{"compound": "GeBiSbSe4", "space_group": "R3m", "method": "rev-vdW-DF2", "volume [Å³/atom]": 26.6}
{"compound": "GeScSbTe4", "space_group": "R3m", "system": "+1.6% biaxial strain in the (0001) plane", "method": "rev-vdW-DF2", "volume [Å³/atom]": 30.5}
{"compound": "Sn2GeC", "space_group": "P-4m2", "system": "+1% biaxial strain in the (001) plane", "method": "DFT (PBE)", "remark": "doubtful", "density of states within about 0.2 eV of the Fermi level [states/eV per atom]": 0.176}
{"compound": "Ta", "space_group": "Fm-3m", "method": "DFT (PBE)", "volume [Å³/atom]": 18.8, "measured": "Ta (P-421m): volume 18.34 Å³/atom (diffraction)"}
{"compound": "ordered KTa0.5Nb0.5O3", "space_group": "P4mm", "method": "SevenNet-l3i5 (machine-learned potential)", "volume [Å³/atom]": 13.4}
{"compound": "K2AgFeF6", "space_group": "Fm-3m", "method": "DFT (PBE)", "remark": "not the ground state; doubtful", "hole mass (harmonic mean over directions) [m_e]": 1.171}
{"compound": "ordered Sc0.5In0.5N", "space_group": "R-3m", "system": "+1.5% biaxial strain in the (0001) plane", "method": "DFT (PBEsol)", "strain normal to the (0001) plane [%]": -0.851}
{"compound": "La2GaScO6", "space_group": "R-3", "system": "on the lattice of La2GaAlO6", "method": "DFT-LDA", "mean distance to the nearest neighbour [Å]": 1.989, "mean distance from the Sc site to its 6 nearest neighbours [Å]": 1.976}
{"compound": "Ag2CuSn", "space_group": "P2_1/m", "system": "+2% biaxial strain in the (001) plane", "method": "DFT (PBEsol)", "remark": "doubtful", "energy relative to the unstrained cell [meV/atom]": 2.444}
{"compound": "ScZn2SbO6", "space_group": "Fm-3m", "method": "DFT (PBEsol)", "volume [Å³/atom]": 12.2}
{"compound": "Ga2PAs", "space_group": "Pm", "system": "Pm order with 44% unlike pairs", "method": "DFT (PBE)", "volume [Å³/atom]": 22.6}
{"compound": "Mg2ZnO3", "space_group": "I4/mmm", "method": "optB88-vdW", "electron effective mass [m_e]": 0.29}
{"compound": "Zr5CuSb3", "space_group": "P6_3/mcm", "method": "DFT (PBEsol)", "density of states within about 0.4 eV of the Fermi level [states/eV per atom]": 0.623}
{"compound": "Hf2ZrTi2N5", "space_group": "R3m", "system": "+0.75% biaxial strain in the (0001) plane", "method": "PET-OMat-S (machine-learned potential)", "volume [Å³/atom]": 11.1}
{"compound": "HfGe2SiO8", "space_group": "Pm", "system": "+1.6% biaxial strain in the (001) plane, other dimensions held", "method": "r²SCANh", "theoretical smallest direct gap [eV]": 3.217}
{"compound": "Sb2S3 (diantimony trisulfide)", "system": "atomically thin sheet", "method": "DFT (PBEsol)", "theoretical band gap [eV]": 1.13}
{"compound": "ordered Ca0.5Sr0.5ZrO3", "space_group": "P4/mmm", "method": "r2SCAN meta-GGA", "formation energy [eV/atom]": -3.53}
{"compound": "WCrO6", "space_group": "P4/mmm", "system": "-3% biaxial strain in the (001) plane, other dimensions held", "method": "r2SCAN meta-GGA", "magnetic moment [μB/atom]": 0.02}
{"compound": "AlB2-type NbB2", "space_group": "P6/mmm", "method": "r²SCAN+rVV10", "volume [Å³/atom]": 9.3}
{"compound": "FePt2Ni4", "space_group": "R-3m", "method": "RPBE", "density of states within about 0.2 eV of the Fermi level [states/eV per atom]": 1.355, "spin polarisation near the Fermi level [%]": -72.01, "largest spin moment on one atom [μB]": 2.898}
{"compound": "wurtzite indium monoarsenide", "space_group": "P6_3mc", "system": "-0.5% biaxial strain in the (0001) plane", "method": "SevenNet-0 (machine-learned potential)", "volume [Å³/atom]": 29.5, "measured": "unstrained InAs (F-43m): volume 27.79 Å³/atom (diffraction)"}
{"compound": "VPdGe", "space_group": "P4/nmm", "method": "DFT (PBEsol)", "volume [Å³/atom]": 14.6}
{"compound": "Co3PtSi4", "space_group": "R3", "method": "MACE-MPA-0 (machine-learned potential)", "bulk modulus [GPa]": 229}
{"compound": "Nb3W4Mo", "space_group": "Cmm2", "system": "+2% biaxial strain in the (001) plane, other dimensions held", "method": "DFT (PBE)", "density of states within about 0.2 eV of the Fermi level [states/eV per atom]": 0.663, "energy relative to the unstrained cell [meV/atom]": 21.18, "mean in-plane stress, positive in tension [GPa]": 10.09}
{"compound": "MoReS3Se", "system": "atomically thin sheet, +1.5% uniaxial strain along a shortest lattice vector", "method": "DFT (PBEsol)", "remark": "doubtful", "work function [eV]": 4.56}
{"compound": "LiCo2GaO4", "space_group": "C2/m", "system": "at 16 GPa", "method": "r²SCAN+SOC", "density of states within about 0.2 eV of the Fermi level [states/eV per atom]": 0.842}
{"compound": "Co3NiCu2", "space_group": "Cm", "system": "-2% uniaxial strain along [010]", "method": "DFT (PBE)", "longest distance from Co to its first shell of neighbours [Å]": 2.586, "mean transverse strain [%]": 0.637}
{"compound": "27R-SiC", "space_group": "R3m", "system": "+3% biaxial strain in the (0001) plane, other dimensions held", "method": "r2SCAN meta-GGA", "electron effective mass [m_e]": 0.38, "measured": "unstrained SiC (phase not stated): electron mass 0.6 m_e"}
{"compound": "Ta2O5", "space_group": "Pmm2", "system": "+4.5% shear strain between [100] and [001]", "method": "HSE06@PBE", "theoretical band gap [eV]": 3.87, "measured": "unstrained Ta2O5 (phase not stated): band gap 3.9 eV"}
{"compound": "ordered GeS0.5Se1.5", "space_group": "C2", "method": "SevenNet-0 (machine-learned potential)", "formation energy [eV/atom]": -0.29}
{"compound": "IrSn2", "space_group": "Fm-3m", "method": "DFT (PBE)", "lattice constant a [Å]": 6.433, "density [g/cm³]": 10.72, "mean distance to the nearest neighbour [Å]": 2.786, "measured": "a = 6.34 Å (fluorite, 298 K)"}
{"compound": "Ge2PBr", "system": "sheet, -1% biaxial strain in its plane", "method": "PET-OMAD-S (machine-learned potential)", "remark": "without LO-TO splitting", "highest zone-center phonon [cm-1]": 370}